Simulation summary

PdIn2GeTe5 in P31m was studied in r²SCAN+rVV10, where its net magnetic moment μ equals 0.00 μB/atom.
V₈GaC₄(100) in C2/m was studied in r2SCAN, where its electron work function equals 4.09 eV.
Sc7Pd3H8 in P63mc was studied in r2SCAN, where its first-step weight loss due to H₂ release equals 0.94 %.
Within r²SCAN+rVV10, In2SiS5 in P21/c is found to have a volume of 28.9 Å³ per atom.
clinopyroxene CaMgGe₂O₆ was studied in r2SCAN, where its net magnetic moment μ equals 0.00 μB/atom.
Tm₃Rh₈Sb₄ in Fm3̄m was studied in r2SCAN, where its heat of formation equals -0.80 eV atom⁻¹.
Within r²SCAN+U, MnTiO₂ in I4₁/amd is found to have a bulk modulus B_0 of 163 GPa.
Hf₃V₆MnAl₂ in P3m1 (double counting: fixed, bands: r2scan, kelvin: 600) was studied in r²SCAN+DMFT at 600 K with a fixed double counting, paramagnetic, where its gap in the paramagnetic DMFT spectral function equals 0.0 eV, its local magnetic moment at long times in dynamical mean-field theory equals 2.65 μ_B and its equal-time local moment from DMFT equals 3.15 μ_B.
Within r2SCAN, Fe₃IrCd in Pmma is found to have a max. atomic moment of 3.09 μ_B and an absolute value of the spin polarization at E_F of 17 %.
Within r2SCAN, thorium monocarbide in C2/m is found to have a bulk modulus B_0 of 131 GPa. Measurements on ThC (Fm-3m) find a bulk modulus of 109 GPa.
Within r²SCAN+rVV10, Bi₂I in Cmcm is found to have a heat of formation of -0.19 eV atom⁻¹.
Cu₂Zn₂O₃ in P2 was studied in r2SCAN, where its volume equals 12.2 Å³ per atom.
Within r2SCAN, MoSi2-type FeAl₂ is found to have a shear modulus of 120 GPa and a tensile modulus of 274 GPa.
ZrAuIn in F-43m was studied in HSE06, where its computed bandgap energy equals 0.68 eV.
Within r²SCAN+rVV10, Mn₃CoSb₅ in P6₃mc (remark: the magnetic order is undecided) is found to have a max. atomic moment of 3.81 μ_B, a saturation magnetic polarisation J_s of 0.00 T, an absolute value of the spin polarization at E_F of 0.00 % and an energy of the lowest non-ferromagnetic order relative to the ferromagnetic state of -2 meV per magnetic atom.
Sc₆Si in P2₁ was studied in r2SCAN, where its heat of formation equals -0.25 eV atom⁻¹.
SrMo₆Se₆ in P3̄ was studied in G0W0 from HSE06, where its lowest direct QP gap from one-shot GW starting from HSE06 equals 0.42 eV and its G0W0 offset of the lowest direct gap above the band gap (HSE06 starting point) equals 0.04 eV.
Within r²SCAN+U, PrCuO₃ in Pnma (without spin polarization) is found to have a heat of formation of -2.18 eV atom⁻¹.
Within r²SCAN+U, cobalt(III) fluoride in I4₁/a is found to have a volume of 16.6 Å³ per atom. In experiments on CoF3 (R-3c), the volume is 12.09 Å³/atom (diffraction).
ZnP₂S₆ in I4̄2d was studied in r2SCAN, where its shear modulus equals 18 GPa and its tensile modulus equals 43 GPa.
K₃NiPt₅ in P3̄m1 was studied in r2SCAN, where its heat of formation equals -0.18 eV atom⁻¹.
Within r²SCAN+U, Cu₅FeSc₄Ga₂O₁₃ in P6̄m2 is found to have a mass density of 4.97 g/cm³ and a formation energy ΔE_cp relative to the most competing phases of 47 meV/atom.
NbWMn₄ in P6₃mc was studied in r2SCAN, where its max. atomic moment equals 2.87 μ_B, its saturation magnetic polarisation J_s equals 0.00 T and its absolute value of the spin polarization at E_F equals 0.00 %.
Within diffusion Monte Carlo on cohesion (with LDA's fixed nodes, against r²SCAN), CsSrI3 in Cmcm is found to have a change in cohesive energy on going from DFT to diffusion QMC of 0.18 eV atom⁻¹.